* ordered Ge1.5Si1.5N4 (space group Pm, no. 6): PBEsol volume 11.4 Å³/atom
* AgIn (space group Pm), +0.8% biaxial strain in the (001) plane: PBEsol volume 20.1 Å³/atom
* ordered Sn0.2Si0.8C (space group R3m, no. 160): PET-OMAD-S (machine-learned potential) volume 11.4 Å³/atom
* CsCl-type LaAg: r2SCAN volume 27.8 Å³/atom [measured: volume = 26.58 Å³/atom (diffraction)]
* ordered Ge0.25Si0.75 (space group P2/m, no. 10), (001) biaxial strain, ε = +0.8%: GFN1-xTB (tight binding) volume 22.8 Å³/atom
* ZrSiO4 (space group F-43m, no. 216): r2SCAN volume 23.4 Å³/atom [measured: ZrSiO4 (I41/amd): volume = 10.94 Å³/atom (diffraction)]
* LiAg (space group P3m1), +3% uniaxial strain along [11-20]: PET-OMat-S (machine-learned potential) volume 17.6 Å³/atom [measured: unstrained LiAg (Pm-3m): volume = 15.90 Å³/atom (diffraction)]
* Li2MnCoP2 (space group P-4m2, no. 115), (001) biaxial strain, ε = +1%: MACE-MPA-0 (machine-learned potential) volume 13.5 Å³/atom
* HfSi2C3 (space group I-4m2, no. 119): PBEsol volume 12.0 Å³/atom
* Y2Tl5In (space group I4/mmm): PBE volume 27.0 Å³/atom
* ZrSi2O6 (space group C222, no. 21), (001) biaxial strain, ε = +1.2%: rigid-ion Morse (force field) volume 17.8 Å³/atom
* Pb3P2As4Cl4 (space group P3m1, no. 156), at a pressure of 4 GPa: LDA volume 21.9 Å³/atom
* HfCrN2 (space group Pmm2, no. 25): PBEsol volume 9.8 Å³/atom
* 3C-SiC, (110) biaxial strain, ε = +1.5%: PBE+D3(BJ) volume 10.5 Å³/atom [measured: unstrained SiC (F-43m): volume = 10.35 Å³/atom (diffraction)]
* HfMn6Sn6 (space group P6/mmm, no. 191): PET-OMat-S (machine-learned potential) volume 17.5 Å³/atom
* Co3NiSi8 (space group Cmmm), -3% biaxial strain in the (001) plane: MACE-MPA-0 (machine-learned potential) volume 12.6 Å³/atom
* LuPdIn (space group P-62m, no. 189), (0001) biaxial strain, ε = -1%: r2SCAN volume 20.6 Å³/atom
* Fe2PBr (space group R-3m, no. 166): PET-OMat-S (machine-learned potential) volume 15.6 Å³/atom
* MgMn6Sn6 (space group P6/mmm, no. 191), (0001) biaxial strain, ε = +1%: PBEsol volume 17.1 Å³/atom
* Cs2AuInBr6 (space group Fm-3m, no. 225): MACE-MPA-0 (machine-learned potential) volume 35.3 Å³/atom
* Ba5P4 (space group Pnma), +0.8% uniaxial strain along [001]: CHGNet 0.3.0+D3(BJ) (machine-learned potential) (remark: doubtful) volume 31.8 Å³/atom [measured: unstrained Ba5P4 (Pnma): volume = 32.10 Å³/atom (diffraction)]
* PdPt5Ge3 (space group Amm2, no. 38): PBE volume 15.9 Å³/atom
* ordered Mg0.5Zn0.5Se (space group P3m1, no. 156), uniaxial strain ε = +0.75% along [11-20]: PET-OMat-S+D3(BJ) (machine-learned potential) volume 24.3 Å³/atom
* CdHgAsBr (space group R3m, no. 160): PET-OMAD-S (machine-learned potential) volume 30.9 Å³/atom
* ordered Ta0.5Nb0.5N (space group Pm, no. 6), (001) biaxial strain, ε = +1%: PBE volume 11.1 Å³/atom
* InGa2As2Sb (space group P3m1), +1.2% uniaxial strain along [1-100]: MACE-MPA-0 (machine-learned potential) volume 28.1 Å³/atom
* Ga2PSb (space group P3m1), at 3 GPa: PBEsol volume 23.4 Å³/atom
* YScN2 (space group P4/mmm, no. 123): vdW-DF2 volume 14.0 Å³/atom
* NaLaHf2O6 (space group Fm-3m, no. 225): PBE volume 13.9 Å³/atom
* ScIn2GaO6 (space group R3): PBEsol volume 11.6 Å³/atom
* ordered Mo0.5W0.5O2 (space group Pc, no. 7): SevenNet-l3i5 (machine-learned potential) (remark: doubtful: it relaxed to a cell whose proportions differ from the given one's by over 8%) volume 11.7 Å³/atom
* rhombohedral BaTiO3 (space group R3m), -1.2% uniaxial strain along [1-100]: PBE volume 13.5 Å³/atom [measured: unstrained BaTiO3 (R3m): volume = 12.85 Å³/atom (diffraction)]